Simulation summary

[LDA] CsK4H5 (space group C2/m), (001) in-plane biaxial strain of -1.5%: cell volume per atom = 21.7 A^3/atom
[r2SCAN-L] Al4NSb3 (space group I-42m), +1.5% [110] uniaxial strain: cell volume per atom = 23.0 A^3/atom
[mBEEF] β-cristobalite SiO2 (space group I-42d), +2% uniaxial strain along [100]: cell volume per atom = 15.6 A^3/atom; vs experiment: unstrained SiO2 (P3221): volume 12.58 Å³/atom (298 K, diffraction)
[rev-vdW-DF2] Sr2Ca2Sb2S (space group I4/mmm): cell volume per atom = 32.7 A^3/atom
[PET-OMAD-S (machine-learned potential)] Mg3YAu4 (space group P4/mmm): cell volume per atom = 18.7 A^3/atom
[OFR2] MoPt2Cu (space group P4/mmm): cell volume per atom = 14.1 A^3/atom
[PBEsol] WAs2 (space group C2/m), (001) in-plane biaxial strain of -0.5%: cell volume per atom = 16.6 A^3/atom
[PBEsol] Au2Ag (space group I4/mmm): cell volume per atom = 17.0 A^3/atom
[r2SCAN] In4Al2As3P3 (space group P3m1): cell volume per atom = 25.2 A^3/atom
[r2SCAN] MgYTeSe (space group Cm): cell volume per atom = 25.0 A^3/atom
[PET-MAD-S 1.6 (machine-learned potential)] Ru3LiSi2 (space group P4/mmm): cell volume per atom = 12.4 A^3/atom
[PBEsol] Cd3Zn4S6Se (space group R3m): cell volume per atom = 21.9 A^3/atom
[vdW-DF3-opt2] Ba3SeTe2 (space group Immm): cell volume per atom = 40.5 A^3/atom
[MS0] NaSr2LaSe4 (space group P2/m): cell volume per atom = 29.6 A^3/atom
[r2SCAN] Rh4Ga3Ge (space group P4/mmm): cell volume per atom = 13.7 A^3/atom
[HSEsol] HfAg5 (space group P4/mmm): cell volume per atom = 17.6 A^3/atom